{"formula": "AlB3Sb2As2", "sg": "Cm", "xc": "rSCAN", "remark": "doubtful: it includes the strain energy of another functional's geometry", "formation energy [eV/atom]": 0.2}
{"formula": "I5 Li2 Rb3", "sg": "Immm, No. 71", "xc": "PBEsol", "electron effective mass [m_e]": 0.29}
{"formula": "CsCl-type ruthenium aluminide", "xc": "PBEsol+DMFT", "largest lasting moment of a d shell in the paramagnet [μB]": 0.128, "largest instantaneous moment of a d shell [μB]": 1.408, "mass enhancement of the quasiparticles": 1.197}
{"formula": "Be2Zn2SeS3", "sg": "C2", "xc": "PET-OMAD-S (machine-learned potential)", "formation energy [eV/atom]": -0.9}
{"formula": "Ti2Fe", "sg": "Cmcm", "xc": "MACE-MPA-0 (machine-learned potential)", "formation energy [eV/atom]": -0.3}
{"formula": "Al1 Nb6 Sn1", "sg": "Pm-3, No. 200", "xc": "HSE06", "theoretical band gap [eV]": 0.0}
{"formula": "hcp Fe", "sg": "P63/mmc", "xc": "PBEsol", "density of states within about 0.4 eV of the Fermi level [states/eV per atom]": 1.254, "highest zone-centre vibration of the computed cell [cm⁻¹]": 347.6}
{"formula": "Cl6 Na1 Rb1 Sr2", "sg": "R3, No. 146", "xc": "TPSS", "remark": "doubtful: it includes the strain energy of another functional's geometry", "formation energy [eV/atom]": -2.3}
{"formula": "Ca2 Cl3 I1", "sg": "Cm, No. 8", "xc": "rVV10", "volume [Å³/atom]": 31}
{"formula": "In2Al2As3Sb", "sg": "R3m", "xc": "rev-vdW-DF2", "formation energy [eV/atom]": -0.3}
{"formula": "Al1 Zn3", "sg": "C2/m, No. 12", "case": "(010) biaxial strain, ε∥ = +2%, ε⊥ = 0", "xc": "HSE06", "theoretical band gap [eV]": 0.0}
{"formula": "B2 Be1 C2", "sg": "Pnnm, No. 58", "xc": "PBEsol", "formation energy [eV/atom]": 0.0}
{"formula": "ceria (cerium dioxide)", "sg": "Fm-3m, No. 225", "case": "[001] axis strained uniaxially by +1.5%", "xc": "PBEsol", "theoretical smallest direct gap [eV]": 2.016, "expt.": "unstrained CeO2 (cubic fluorite, Fm-3m): smallest direct gap 3.27 eV (powder, UV-vis absorption)"}
{"formula": "Cd2 Ge1 N4 Si1", "sg": "I-4, No. 82", "case": "fixed Zn2GeSiN4 cell", "xc": "r²SCAN", "theoretical smallest direct gap [eV]": 2.762}
{"formula": "Ga1 O3 Sc1", "sg": "C2/m, No. 12", "xc": "PBEsol", "lowest optical phonon at the zone centre (negative if imaginary) [cm⁻¹]": -208.6, "mean electronic relative permittivity": 4.485, "long-wavelength refractive index (mean over directions)": 2.118}
{"formula": "orthorhombic tridymite (silicon dioxide)", "sg": "C2221, No. 20", "case": "[001] axis strained uniaxially by -3%", "xc": "PBEsol0", "theoretical band gap [eV]": 8.2, "expt.": "unstrained SiO2 (hexagonal, P3121): band gap 8.9 eV (direct)"}